DD-r2SCANH with spin-orbit coupling run on potassium strontium vanadate (KSrVO4) [Pnma, No. 62] finished: calculated E_g = 7.21 eV
r2SCAN+U+rVV10 run on yttrium manganite (YMnO3) [P21/m, No. 11] finished: calculated min. direct gap = 1.93 eV; vs experiment: YMnO3 (P63cm): optical gap = 1.35 eV (powder, absorption edge)